First-principles data

crystal	space group	case	theory	cell volume per atom [Å³/atom]	experiment
Al2 Ca1 Cu2 Sc1	P-3m1, no. 164	-	PBEsol	18.7	-
As3 N4 O4 Sb1	P1, no. 1	-	r2SCAN	16.1	-
Ag2 As1 S3	Imm2, no. 44	-1.5% (100) biaxial strain	LDA	20.4	-
ordered Mg<sub>0.5</sub>Cd<sub>0.5</sub>S	R3m, no. 160	uniaxially strained by +0.5% along [0001]	PET-OMat-S+D3(BJ) (machine-learned potential)	23.7	-
As5 B2 Ga2 In1	R3m, no. 160	-	r2SCAN+SOC	20.1	-
Cu1 K1 O2 Rb2	I4/mmm, no. 139	-	SOGGA	23.2	-
Cu1 In5 Y1	P4/mmm, no. 123	-	PBEsol	22.5	-
fluorite-type PtSn<sub>2</sub>	-	-	BEEF-vdW	24.0	volume = 22.19 Å³/atom (diffraction)
Fr1 O2 Pd1	Cmcm, no. 63	-	r2SCAN	25.3	-
ordered Cd<sub>0.4</sub>Hg<sub>0.6</sub>Se	R3m, no. 160	-	r2SCAN+SOC	29.1	-
epsilon-Ag<sub>3</sub>Sn	-	-	PET-OMAD-S (machine-learned potential)	18.1	volume = 18.49 Å³/atom (diffraction)
Ta4Au	I4/m	-	r2SCAN	17.9	-